Simulation summary

diamond (carbon), under uniaxial strain of -2.4% in the [111] direction by MS0 → volume 5.5 Å³/atom; vs experiment: unstrained C (Fd-3m): volume 5.67 Å³/atom (323 K, diffraction)
FrAu3S2 (C2/m) by PET-MAD-S 1.6 (machine-learned potential) (remark: doubtful: it relaxed to a cell whose proportions differ from the given one's by over 8%) → volume 31.0 Å³/atom
ordered BeBr$_{1.5}$Cl$_{0.5}$ (P1) by rVV10 → volume 25.2 Å³/atom
magnesium zirconium indium carbide (MgZr$_4$InC$_2$) (P$\bar{6}$m2) by DFT (r2SCAN) → volume 18.8 Å³/atom
CaSiGeO$_5$ (C2/c) by DFT (PBEsol) → volume 10.8 Å³/atom
sodium lithium magnesium telluride (NaLiMgTe$_2$) (P3m1) by DFT (PBEsol) → volume 27.6 Å³/atom
intermetallic Pt$_5$Cu (Amm2) by PET-OMat-S (machine-learned potential) → volume 15.2 Å³/atom
intermetallic SrIrZn$_2$ (R3m) by HSE12s → volume 22.6 Å³/atom
Zr3Pt2PdZn3 (P-62m) by DFT (r2SCAN) → volume 17.3 Å³/atom
α-bismuth(III) telluride, under uniaxial strain of -1.5% in the [11$\bar{2}$0] direction by r2SCAN+D3(BJ) → volume 34.8 Å³/atom; vs experiment: unstrained Bi2Te3 (R-3m): volume 33.87 Å³/atom (diffraction)
intermetallic BaLa$_2$Fe (R3m) by hybrid DFT (HSE06) → volume 36.9 Å³/atom
intermetallic TiNbMoAl (P4mm) by MACE-MPA-0 (machine-learned potential) → volume 16.6 Å³/atom
strontium calcium cadmium selenide (SrCa$_2$Cd$_3$Se$_6$) (C2) by DFT (r2SCAN) → volume 25.4 Å³/atom
ordered Sc$_{0.8}$Ga$_{0.2}$N (Immm) by PET-OMAD-S (machine-learned potential) → volume 10.8 Å³/atom
Na$_2$CaSbH (P4/mmm) by vdW-DF2 → volume 22.6 Å³/atom
KNaCdSnS$_4$ (I$\bar{4}$) by DFT (PBEsol) → volume 26.3 Å³/atom